Calculated properties

FeCo6Pt7 (P4/mmm)
functional: vdW-DF-cx
mean density of states in a window of roughly ±0.4 eV centred on E_F: 1.189 states/eV per atom
spin polarization around the Fermi energy: -57.69 %
largest local spin magnetic moment μ_spin: 2.911 μ_B

HfZrVN3 (P3m1)
functional: PBE+D3(BJ)-ATM+SOC
remark: doubtful
mean density of states in a window of roughly ±0.4 eV centred on E_F: 0.512 states/eV per atom

MnFe2Co2Ni7 (P-4m2)
functional: DFT (LDA)
mean density of states in a window of roughly ±0.4 eV centred on E_F: 1.040 states/eV per atom
spin polarization around the Fermi energy: -18.21 %
largest local spin magnetic moment μ_spin: 2.681 μ_B

LiCo2S2O2 (Cm)
functional: LAK
remark: doubtful
mean density of states in a window of roughly ±0.4 eV centred on E_F: 0.482 states/eV per atom

ordered Ta0.5Nb0.5N (Amm2), Amm2 configuration, 58% heteroatomic pairs
functional: DFT-PBEsol
mean density of states in a window of roughly ±0.4 eV centred on E_F: 0.095 states/eV per atom

HfZrAl3C4 (P-6m2)
functional: DFT-r2SCAN
remark: doubtful
mean density of states in a window of roughly ±0.4 eV centred on E_F: 0.098 states/eV per atom

AuAg2Cu2In7 (P2)
functional: DFT-r2SCAN
mean density of states in a window of roughly ±0.4 eV centred on E_F: 0.348 states/eV per atom

ordered AgCoAl0.5Ga0.5O3 (Pmm2), ferromagnetically ordered
functional: DFT-r2SCAN
mean density of states in a window of roughly ±0.4 eV centred on E_F: 0.062 states/eV per atom
spin polarization around the Fermi energy: -62.92 %
largest local spin magnetic moment μ_spin: 2.465 μ_B

HfMo2N3 (P-6m2)
functional: DFT-PBE
mean density of states in a window of roughly ±0.4 eV centred on E_F: 0.422 states/eV per atom

NbW2MoS8 (P3m1), at 1 GPa
functional: PBE+D3(BJ)
remark: doubtful
mean density of states in a window of roughly ±0.4 eV centred on E_F: 0.186 states/eV per atom

Pt2SSe3 (P2/m)
functional: PBE+D3(BJ)
remark: doubtful: the average over energy may be far from the value at the Fermi level itself, and can even change the other way
mean density of states in a window of roughly ±0.4 eV centred on E_F: 0.225 states/eV per atom

KTe2Se6 (R-3m)
functional: DFT-PBEsol
mean density of states in a window of roughly ±0.4 eV centred on E_F: 0.535 states/eV per atom

Ti2NbCo4Al5 (Pm), -2.25% (100) biaxial strain, out-of-plane dimension fixed
functional: DFT-PBE
mean density of states in a window of roughly ±0.4 eV centred on E_F: 0.750 states/eV per atom

KLuAg8Sb4 (C2/m), at 1.5 GPa
functional: DFT-r2SCAN
mean density of states in a window of roughly ±0.4 eV centred on E_F: 0.167 states/eV per atom

MgZn2-type TiZn2
functional: optB86b-vdW
remark: doubtful
mean density of states in a window of roughly ±0.4 eV centred on E_F: 1.107 states/eV per atom

oxyvanite (trivanadium pentoxide)
functional: DFT (LDA)
mean density of states in a window of roughly ±0.4 eV centred on E_F: 0.690 states/eV per atom
spin polarization around the Fermi energy: 69.02 %
largest local spin magnetic moment μ_spin: 1.544 μ_B
experimental value: V3O5 (P2/c): ordered moment 0.67 μB (for V, 1.5 K, neutron powder diffraction)

RuCoNi2Si8 (P4mm), (001)-plane biaxial strain: -0.5%
functional: DFT-PBE
mean density of states in a window of roughly ±0.4 eV centred on E_F: 0.297 states/eV per atom
strain energy per atom: 0.323 meV atom⁻¹
⟨σ_∥⟩ (tension positive): -0.878 GPa

ordered TiS0.5Se0.75Te0.75 (P3m1), with the lattice vectors of Mo4S2Se3Te3
functional: rVV10
mean density of states in a window of roughly ±0.4 eV centred on E_F: 0.788 states/eV per atom

Mo3VS8 (P-6m2), -4.5% biaxial strain in the (0001) plane
functional: PBE+D3(BJ)
mean density of states in a window of roughly ±0.4 eV centred on E_F: 0.226 states/eV per atom
spin polarization around the Fermi energy: -5.28 %
largest local spin magnetic moment μ_spin: 0.312 μ_B
strain energy per atom: 63.71 meV atom⁻¹
⟨σ_∥⟩ (tension positive): -14.10 GPa

Hf4AgZnAl6 (C2/m), +3% shear strain between [010] and [100]
functional: PBE+rVV10L
mean density of states in a window of roughly ±0.4 eV centred on E_F: 0.560 states/eV per atom

VTaGe4 (Pmc21), +1% uniaxial strain along [001]
functional: rSCAN
mean density of states in a window of roughly ±0.4 eV centred on E_F: 0.535 states/eV per atom

Fe6CoNi5 (P4/mmm), +3% biaxial strain in the (001) plane
functional: WC
remark: doubtful: the average over energy may be far from the value at the Fermi level itself, and can even change the other way
mean density of states in a window of roughly ±0.4 eV centred on E_F: 0.840 states/eV per atom

ZrWB4 (P-6m2)
functional: optB86b-vdW
mean density of states in a window of roughly ±0.4 eV centred on E_F: 0.193 states/eV per atom

CoNi2B3 (Amm2)
functional: DFT-PBEsol
mean density of states in a window of roughly ±0.4 eV centred on E_F: 0.398 states/eV per atom

GeBiSbTe4 (C2/m)
functional: DFT-PBEsol
remark: doubtful: the average over energy may be far from the value at the Fermi level itself, and can even change the other way
mean density of states in a window of roughly ±0.4 eV centred on E_F: 0.434 states/eV per atom

Sc3Fe2Si3 (Cmcm)
functional: TPSS
mean density of states in a window of roughly ±0.4 eV centred on E_F: 0.599 states/eV per atom

cupric oxide (CuO), atomically thin sheet
functional: DFT-PBE
mean density of states in a window of roughly ±0.4 eV centred on E_F: 0.450 states/eV per atom

ordered NiGe0.125Si0.875 (Pm)
functional: DFT (LDA)
mean density of states in a window of roughly ±0.4 eV centred on E_F: 0.290 states/eV per atom

Co2RuO4 (Imma), uniaxial [010] strain of +2%
functional: DFT-r2SCAN
mean density of states in a window of roughly ±0.4 eV centred on E_F: 0.273 states/eV per atom
spin polarization around the Fermi energy: 41.40 %
largest local spin magnetic moment μ_spin: 2.346 μ_B

TaNbCo4 (P-3m1), +2% biaxial strain in the (0001) plane
functional: WC
mean density of states in a window of roughly ±0.4 eV centred on E_F: 1.466 states/eV per atom
spin polarization around the Fermi energy: -11.42 %
largest local spin magnetic moment μ_spin: 1.115 μ_B

Ta3Si3C5 (Cm)
functional: DFT-PBE
mean density of states in a window of roughly ±0.4 eV centred on E_F: 0.184 states/eV per atom

VW4Ge3Si7 (Cm)
functional: r2SCAN+SOC
mean density of states in a window of roughly ±0.4 eV centred on E_F: 0.233 states/eV per atom